Compound  Space group  Case  Theory  Remark  Calculated E$_{g}$ [eV]  lab value
Sc2Ti4C3  C2/m  -  DFT-HSE06  -  0.00  -
Al$_{2}$S$_{2}$Te  #109  -  evGW0@r2SCAN  -  4.38  -
Hg4SSe3  Pm  -  HISS  -  0.34  -
BaSrAuAs  #216  -  DFT-HSE06  -  0.88  -
YCuTl5  P4/mmm  on the lattice of YCuIn5  DFT (LDA)  -  0.00  -
Y$_{2}$C$_{3}$N$_{6}$  #12  -  B3PW91  -  3.96  -
CsRbCaI$_{4}$  #107  -  DFT-HSE06  -  4.65  -
HfZrN2  Pmma  -  DFT-HSE06  -  0.00  -
HfZrS$_{2}$Te$_{2}$  #8  -  HSE06+D3(BJ)  doubtful: the gap is so narrow that the bands may be crossed or inverted  0.06  -
Rb$_{2}$AuAgTe$_{2}$  #12  -  DFT-PBEsol  -  1.31  -
ZrTaN$_{2}$  #164  -  optB88-vdW  -  0.00  -
Lu$_{3}$GeSe$_{2}$  #71  -  r2SCAN-L  -  0.00  -
BeZnAt4  C2  -  optB86b-vdW  -  2.37  -
LiNa$_{2}$AgI$_{4}$  #121  -  GW (G0W0@PBEsol)  -  4.83  -
Hf$_{5}$ZrO$_{6}$  #174  strained +4.5% in shear between [1$\bar{1}$00] and [0001]  DFT (LDA)  -  0.00  -
2H-copper aluminum oxide  -  -  DFT-HSE06  -  3.50  -
CoAl$_{2}$  #189  -  HISS  -  0.00  -
SrCu$_{2}$O$_{2}$  #141  -  DFT-r2SCAN  -  2.12  band gap = 3.3 eV
YVO4  I41/amd  -  SCAN  -  3.29  optical gap = 3.78 eV (at an unstated temperature, by optical absorption, on a single crystal)
tetragonal K4Li4SeSTe2  #107  -  WC  -  2.42  -
Sr$_{2}$SI$_{2}$  #166  -  B1WC  -  3.96  -
SiO2  Ama2  -  DFT-PBEsol  -  5.67  SiO2 (phase not stated): band gap = 9.0 eV (indirect)
LiCu$_{2}$BiS$_{4}$  #121  (001)-plane biaxial strain: -0.75%  DFT (LDA)  -  0.00  -
ScPdP  P-62m  -  DFT-PBEsol  -  0.00  -